First-principles data

PBEsol predicts that Mg2ZnN2 (space group I4/mmm) (temperature: 300, grain: 20) has a lattice thermal conductivity along c at 300 K by the Boltzmann equation in PBEsol of 19.42 W/(m K).
HSE06 gives Ba2TbWO6 (space group Fm-3m) (remark: 4f levels left out) a calculated band gap of 0.5 eV.
G0W0 from r2SCAN predicts that ZrSe3 (space group P21/m) has an electrons' onset of fast impact ionisation by G0W0 of 4.59 eV, a calculated band gap by G0W0, as the ionisation rates use it of 1.30 eV, a holes' onset of fast impact ionisation by G0W0 of 4.0 eV and a lifetime of electrons 15 eV above the conduction bottom by G0W0 of 0.58 fs. As measured, ZrSe3 (P21/m) has an optical gap of 1.1 eV (for indirect transitions, at room temperature, from a Tauc plot of absorption, on a single crystal).
r2SCAN gives Ta3C (space group R-3m) a volume of 15 Å³/atom.
B3LYP gives Zn2GeS4 (space group I-42m) a volume of 23 Å³/atom.
G0W0 with spin-orbit coupling gives BaTeO4 (space group Pbcn) a calculated band gap of 5.2 eV.
r2SCAN gives tetragonal niobium oxyphosphate a static dielectric constant of 11.
HSE06 gives Ba3Y4O9 (space group R3) a calculated band gap of 5.2 eV. As measured, it has a band gap of 5.59 eV (powder, diffuse reflectance).
r2SCAN+rVV10 predicts that wurtz-stannite Ag2CdGeS4 has an electrons' distance to the next band at their edge of 1.24 eV, a holes' least distance to the next band, among the states near their edge of 0.01 eV, a hole mass in the lightest direction of 0.39 mₑ, a hole mass in the heaviest direction of 2.19 mₑ, a distance from the holes' edge to the other spin's of 0.00 eV and a holes' distance to the next band at their edge of 0.06 eV.
r2SCAN predicts that V12CoGa3 (space group Pmmm) has a volume of 13 Å³/atom.
r2SCAN, with a core hole gives scandium niobate (ScNbO4) (space group Cmcm) (element: O) a mean O 1s binding energy with a core hole of 528.03 eV and a range of the O 1s binding energies over the sites of 0.53 eV.
r2SCANh gives CaHf(BO3)2 (space group R-3) a calculated least direct gap of 6.70 eV, a density of 4.99 g/cm³ and an energy above competing phases of -1 meV/atom.